Simulation summary

[GGA-PBEsol] rhombohedral Cu₂LaNi (space group R3̄m): volume per atom = 18 Å³/atom
[r2SCAN meta-GGA] Sr2Cu (space group Pnnm): volume per atom = 40 Å³/atom
[rVV10] monoclinic Cl₆HgPt (space group C2/m), uniaxial [001] strain of -3%: volume per atom = 25 Å³/atom
[PET-OMat-S (machine-learned potential)] rhombohedral Au₂CSc₂ (space group R3̄m): volume per atom = 17 Å³/atom
[r2SCAN+D3(BJ)-ATM+SOC] monoclinic AuClI₂Li₄ (space group P2/m): volume per atom = 22 Å³/atom
[HSE12s] tetragonal N₃NbTiZr (space group I4mm): volume per atom = 11 Å³/atom
[MACE-MPA-0 (machine-learned potential)] trigonal AsBaO₆Ru (space group P312) (remark: not the ground state): volume per atom = 15 Å³/atom
[r2SCAN+D3(BJ)] Ca2VO3 (space group Immm), -1.6% uniaxial strain along [010]: volume per atom = 12 Å³/atom
[HISS+SOC] hexagonal Cr₃Ta₄ (space group P6/mmm), uniaxial [0001] strain of +2.4%: volume per atom = 15 Å³/atom
[PET-MAD-S 1.6 (machine-learned potential)] rhombohedral F₆SnSr (space group R3̄): volume per atom = 13 Å³/atom
[GGA-PBEsol] monoclinic WZr₅ (space group C2/m): volume per atom = 21 Å³/atom
[r2SCAN+rVV10] tetragonal CuRh₄Ti₅ (space group P4/mmm): volume per atom = 15 Å³/atom
[N12] monoclinic NbAs₂ (niobium diarsenide) (space group C2/m), biaxially strained by +3% in the (100) plane: volume per atom = 18 Å³/atom; vs observed: unstrained NbAs2 (C2/m): volume 18.01 Å³/atom (295 K, diffraction)
[PET-OMat-S+D3(BJ) (machine-learned potential)] t-selenium, biaxially strained by -1% in the (101̄0) plane: volume per atom = 25 Å³/atom; vs observed: unstrained Se (P3121): volume 26.10 Å³/atom (diffraction)
[r2SCAN meta-GGA] orthorhombic PtSbSe (space group Pmn2₁): volume per atom = 23 Å³/atom
[GGA-PBEsol] RbRhO2 (space group R-3m): volume per atom = 13 Å³/atom
[SevenNet-0 (machine-learned potential)] rhombohedral AlAs₆In₅ (space group R3): volume per atom = 29 Å³/atom
[MS-B86bl] ScAl3 (space group R-3m): volume per atom = 18 Å³/atom
[MACE-MPA-0 (machine-learned potential)] WRh4 (space group I4/mmm): volume per atom = 15 Å³/atom
[r2SCAN+D3(BJ)] 1T-titanium diselenide: volume per atom = 22 Å³/atom; vs observed: volume 21.80 Å³/atom (diffraction)
[MACE-MPA-0 (machine-learned potential)] hexagonal CaGa₂Pd₄Y (space group P6̄m2): volume per atom = 20 Å³/atom
[r2SCAN meta-GGA] monoclinic Ge₂HfO₈Zr (space group Cm), external pressure of 15 GPa: volume per atom = 11 Å³/atom
[PBE0] wurtzite GaN (space group P63mc), +2% biaxial strain in the (10-10) plane: volume per atom = 12 Å³/atom; vs observed: unstrained GaN (P63mc): volume 11.52 Å³/atom (diffraction)
[r2SCAN+rVV10] hexagonal Co₂Ru₃Ta (space group P6̄m2): volume per atom = 13 Å³/atom